Calculated properties

cubic boron nitride by HSE06@PBE → calculated lowest direct bandgap 10.56 eV; vs experimental value: BN (hexagonal (h-BN), P63/mmc): smallest direct gap 6.4 eV (film, 300 K, photocurrent spectroscopy)
WCr3O8 [Pm], -1.5% biaxial strain in the (001) plane by MACE-MPA-0 (machine-learned potential) → E(ε) − E(0) 3.012 meV atom⁻¹, ⟨σ∥⟩ (tension positive) -2.837 GPa
Fe2CoPdNi4 [Pmmm] by SCAN → calculated band-gap energy 0.00 eV
NaCl-type cuprous bromide by optB88-vdW → directionally averaged hole effective mass (harmonic mean) 0.714 m₀, shear modulus (VRH average) 12.33 GPa, Young's modulus E in the Hill approximation 34.14 GPa, elastic tensor component C11 71.93 GPa, elastic tensor component C12 37.72 GPa; vs experimental value: CuBr (F-43m): hole mass 1.4 m_e (weighted average)